First-principles data

Compound  Space group  measured  Functional  Result
beta-niobium subcarbide  -  a = 5.417, c = 4.972 Å (hexagonal); Nb2C (phase not stated): density 7.85 g/cm³ (X-ray)  r2SCAN meta-GGA  ρ 7.795 g/cm^3; mean nearest-neighbour distance 2.188 Å; lattice parameter a 5.431 Å; lattice constant c 4.948 Å; shortest Nb nearest-neighbor distance 2.186 Å
Lu4Se5S  Pm  -  HSE06 hybrid DFT  ρ 6.810 g/cm^3; mean nearest-neighbour distance 2.716 Å; lattice parameter a 6.959 Å; unit-cell edge length b 4.029 Å; lattice constant c 10.03 Å; interaxial angle β in the conventional cell 102.3 degrees
YCuAs  P6̄m2  -  r2SCAN meta-GGA  ρ 6.644 g/cm^3; mean nearest-neighbour distance 2.585 Å; lattice parameter a 4.051 Å; lattice constant c 3.999 Å; average of the 3 shortest interatomic distances from the Cu site 2.339 Å
Ga₃AlP₂As₂  Cm  -  HSE06 hybrid DFT  ρ 4.295 g/cm^3; mean nearest-neighbour distance 2.392 Å; lattice parameter a 13.07 Å; unit-cell edge length b 3.943 Å; lattice constant c 6.828 Å; interaxial angle β in the conventional cell 100.1 degrees
rock-salt yttrium monoselenide  Fm3̄m  a = 5.711 Å  DFT (PBEsol)  ρ 6.053 g/cm^3; mean nearest-neighbour distance 2.845 Å; lattice parameter a 5.690 Å; average of the 6 shortest interatomic distances from the Y site 2.845 Å
Ti5MoN6  P-3m1  -  r2SCAN meta-GGA  ρ 6.066 g/cm^3; mean nearest-neighbour distance 2.113 Å; lattice parameter a 2.989 Å; lattice constant c 14.84 Å; average of the 6 shortest interatomic distances from the Mo site 2.185 Å
Nb₄V₃Mo₂  P3̄m1  -  r2SCAN meta-GGA  ρ 8.309 g/cm^3; mean nearest-neighbour distance 2.643 Å; lattice parameter a 4.509 Å; lattice constant c 8.132 Å; mean distance between the V site and its first-shell neighbors 2.873 Å
ZrTiNi6  Cmmm  -  r2SCAN meta-GGA  ρ 8.371 g/cm^3; mean nearest-neighbour distance 2.520 Å; lattice parameter a 5.140 Å; unit-cell edge length b 7.343 Å; lattice constant c 5.164 Å; avg. distance from Ti to its 12 NNs 2.565 Å
RbGaGe  P6₃/mmc  -  HSE06 hybrid DFT  ρ 4.123 g/cm^3; mean nearest-neighbour distance 2.912 Å; lattice parameter a 4.262 Å; lattice constant c 11.67 Å; average of the 12 shortest interatomic distances from the Rb site 3.816 Å
Ir₃Pb₂Al  P4/mmm  -  r2SCAN meta-GGA  ρ 16.37 g/cm^3; mean nearest-neighbour distance 2.776 Å; lattice parameter a 3.073 Å; lattice constant c 10.94 Å; average of the 8 shortest interatomic distances from the Pb site 2.958 Å
ZrZnCu  P-6m2  -  r2SCAN meta-GGA  ρ 7.688 g/cm^3; mean nearest-neighbour distance 2.641 Å; lattice parameter a 4.366 Å; lattice constant c 2.880 Å; average of the 11 shortest interatomic distances from the Zn site 2.795 Å
ZrOHI  R3̄m  -  r²SCAN+D3(BJ)  ρ 6.139 g/cm^3; mean nearest-neighbour distance 2.321 Å; lattice parameter a 3.642 Å; lattice constant c 33.22 Å; average of the 7 shortest interatomic distances from the Zr site 2.169 Å